Calculated properties

DFT-PBEsol run on N5Sc4Y [#71] finished: unit-cell edge length a = 3.215 Å, b-axis length = 4.569 Å, cell parameter along the c axis = 16.11 Å, crystal density = 4.754 g/cm3, avg. NN distance rNN = 2.238 Å, mean Sc–neighbor distance (6 nearest neighbors) = 2.266 Å
DFT-PBEsol run on N3TiZr2 [#71] finished: unit-cell edge length a = 3.146 Å, b-axis length = 4.462 Å, cell parameter along the c axis = 9.428 Å
DFT-PBEsol run on α-Ga2O3 finished: unit-cell edge length a = 5.006 Å, cell parameter along the c axis = 13.46 Å, crystal density = 6.396 g/cm3, avg. NN distance rNN = 1.933 Å, minimum distance between any two atoms = 1.933 Å [experiment: a = 4.982, c = 13.433 Å (α (corundum)), density 6.4762 g/cm³ (α (corundum type), 297 K, X-ray density)]
r²SCAN+D3(BJ) run on ordered InSe0.875S0.125 [#6] finished: unit-cell edge length a = 6.931 Å, b-axis length = 4.004 Å, cell parameter along the c axis = 16.89 Å, β (conventional cell) = 90.01 degrees
DFT-PBEsol run on Pb4S5Sn [#139] finished: unit-cell edge length a = 4.150 Å, cell parameter along the c axis = 29.35 Å
DFT-PBE run on HfPtSi [Pnma] finished: unit-cell edge length a = 6.588 Å, b-axis length = 3.908 Å, cell parameter along the c axis = 7.567 Å, crystal density = 13.70 g/cm3, avg. NN distance rNN = 2.568 Å, minimum distance between any two atoms = 2.479 Å [experiment: a = 6.549, b = 3.883, c = 7.506 Å (powder XRD, on the paper's own axes)]
DFT (r2SCAN) run on Al5GaSb6 [#8], Si at the Al position (SiAl) (site 2 of 3), 20% Si finished: unit-cell edge length a = 7.557 Å, b-axis length = 13.11 Å, cell parameter along the c axis = 7.550 Å, mean distance between the dopant and its 4 nearest neighbours = 2.665 Å, relative change in mean atomic volume = -0.029 %
PBE+D3(BJ) run on Ce2TeI2 [R-3m] finished: unit-cell edge length a = 4.354 Å, cell parameter along the c axis = 32.53 Å, crystal density = 6.171 g/cm3, avg. NN distance rNN = 3.142 Å, mean spacing of neighbouring layers = 10.85 Å
PBE+D3(BJ) run on Mo2NbSe8W [#156], Al at the Mo position (AlMo) (site 2 of 2), 16.7% Al finished: unit-cell edge length a = 3.333 Å, cell parameter along the c axis = 25.27 Å, mean distance between the dopant and its 6 nearest neighbours = 2.581 Å, relative change in mean atomic volume = 0.844 %
DFT-PBE run on ordered Ta1.5Nb0.5O5 [#8] finished: unit-cell edge length a = 7.736 Å, b-axis length = 7.775 Å, cell parameter along the c axis = 6.857 Å, β (conventional cell) = 106.5 degrees
DFT-PBEsol run on HfZrC2 [R-3m], O substituting for C, 1 in 14 finished: unit-cell edge length a = 3.275 Å, cell parameter along the c axis = 16.06 Å, mean distance between the dopant and its 6 nearest neighbours = 2.362 Å, relative change in mean atomic volume = -0.286 %
DFT (r2SCAN) run on PdSnZr [#216] finished: unit-cell edge length a = 6.362 Å, crystal density = 8.162 g/cm3, avg. NN distance rNN = 2.755 Å, mean Zr–neighbor distance (4 nearest neighbors) = 2.755 Å [experiment: a = 6.321 Å (AgAsMg type, powder), density 8.32 g/cm³ (AgAsMg type, powder, X-ray density)]
DFT-PBE run on ε-Fe3N finished: unit-cell edge length a = 4.656 Å, cell parameter along the c axis = 4.313 Å [experiment: a = 4.7, c = 4.38 Å (ε)]
DFT-PBE run on Cd3Hg2Te6Zn [#156] finished: unit-cell edge length a = 4.628 Å, cell parameter along the c axis = 22.86 Å
PBE+D3(BJ) run on GaGeTe [#166], As at the Te position (AsTe), 25% As finished: unit-cell edge length a = 4.040 Å, cell parameter along the c axis = 33.43 Å, mean distance between the dopant and its 3 nearest neighbours = 2.465 Å, relative change in mean atomic volume = -4.807 %
DFT-PBE run on delafossite CuLaO2, Zn at the Cu position (ZnCu), 25% Zn finished: unit-cell edge length a = 3.871 Å, cell parameter along the c axis = 17.20 Å, mean distance between the dopant and its 2 nearest neighbours = 1.874 Å, relative change in mean atomic volume = 1.200 %
DFT (r2SCAN) run on ordered Zr0.5Ti0.5PCl, ultrathin sheet finished: unit-cell edge length a = 3.602 Å, b-axis length = 6.237 Å, z_max − z_min of the atomic positions = 3.015 Å
DFT-PBEsol run on CaF2 [#139], under -2% of biaxial strain in the (001) plane finished: unit-cell edge length a = 3.760 Å, cell parameter along the c axis = 5.493 Å
DFT-PBE run on D0c AlPt3, Cd at the Al position (CdAl), 1 in 8 finished: unit-cell edge length a = 5.545 Å, cell parameter along the c axis = 7.938 Å, mean distance between the dopant and its 12 nearest neighbours = 2.853 Å, relative change in mean atomic volume = 1.204 %
r²SCAN+D3(BJ) run on 3R-MoS2 [R3m] finished: unit-cell edge length a = 3.171 Å, cell parameter along the c axis = 18.40 Å, crystal density = 4.975 g/cm3, avg. NN distance rNN = 2.400 Å, mean spacing of neighbouring layers = 6.134 Å [experiment: a = 3.17, c = 18.38 Å (3R), density 5.0098 g/cm³ (3R, single crystal)]
DFT-PBE run on Ge2N4Si [#160] finished: unit-cell edge length a = 5.757 Å, cell parameter along the c axis = 14.09 Å
DFT-PBE run on GeSi5 [Imm2] finished: unit-cell edge length a = 3.896 Å, b-axis length = 11.69 Å, cell parameter along the c axis = 5.509 Å
DFT-PBE run on AlP [#44], Ge at the P position (GeP), under +0.8% of biaxial strain in the (110) plane, 1 in 16 finished: unit-cell edge length a = 3.894 Å, b-axis length = 3.924 Å, cell parameter along the c axis = 5.550 Å, mean distance between the dopant and its 4 nearest neighbours = 2.460 Å, relative change in mean atomic volume = 0.504 %
DFT-PBE run on alpha-Ge3N4 finished: unit-cell edge length a = 8.330 Å, cell parameter along the c axis = 6.026 Å [experiment: a = 8.196, c = 5.93 Å (α)]
DFT-PBEsol run on NTa [#187], Nb at the Ta position (NbTa), under -2.4% of biaxial strain in the (0001) plane, 1 in 18 finished: unit-cell edge length a = 2.854 Å, cell parameter along the c axis = 2.898 Å, mean distance between the dopant and its 6 nearest neighbours = 2.203 Å, relative change in mean atomic volume = -0.016 %
DFT-PBEsol run on TiO [P63/mmc], Hf substituting for Ti, 1 in 18 finished: unit-cell edge length a = 2.757 Å, cell parameter along the c axis = 5.758 Å, mean distance between the dopant and its 6 nearest neighbours = 2.183 Å, relative change in mean atomic volume = 1.357 %
DFT-PBE run on LiPt [#187] finished: unit-cell edge length a = 2.756 Å, cell parameter along the c axis = 4.239 Å, crystal density = 12.03 g/cm3, avg. NN distance rNN = 2.650 Å, minimum distance between any two atoms = 2.650 Å [experiment: a = 2.728, c = 4.226 Å (diffraction)]
PBE+D3(BJ) run on ordered InSe0.5S0.5 [#164], under -1.5% of biaxial strain in the (0001) plane finished: unit-cell edge length a = 3.897 Å, cell parameter along the c axis = 16.62 Å
DFT-PBE run on LaO3Y [#11] finished: unit-cell edge length a = 5.986 Å, b-axis length = 3.788 Å, cell parameter along the c axis = 6.689 Å, crystal density = 6.040 g/cm3, avg. NN distance rNN = 2.295 Å, β (conventional cell) = 90.87 degrees
DFT-PBEsol run on ordered Cd0.5Hg0.5S [#160] finished: unit-cell edge length a = 4.142 Å, cell parameter along the c axis = 20.23 Å
DFT-PBEsol run on ordered PdGe0.5Si0.5 [#4] finished: unit-cell edge length a = 4.974 Å, b-axis length = 4.729 Å, cell parameter along the c axis = 5.098 Å, crystal density = 8.740 g/cm3, avg. NN distance rNN = 2.488 Å, β (conventional cell) = 96.39 degrees
DFT-PBEsol run on α-CTa2 [#164], P at the C position (PC), 1 in 9 finished: unit-cell edge length a = 3.132 Å, cell parameter along the c axis = 4.946 Å, mean distance between the dopant and its 6 nearest neighbours = 2.339 Å, relative change in mean atomic volume = 2.664 %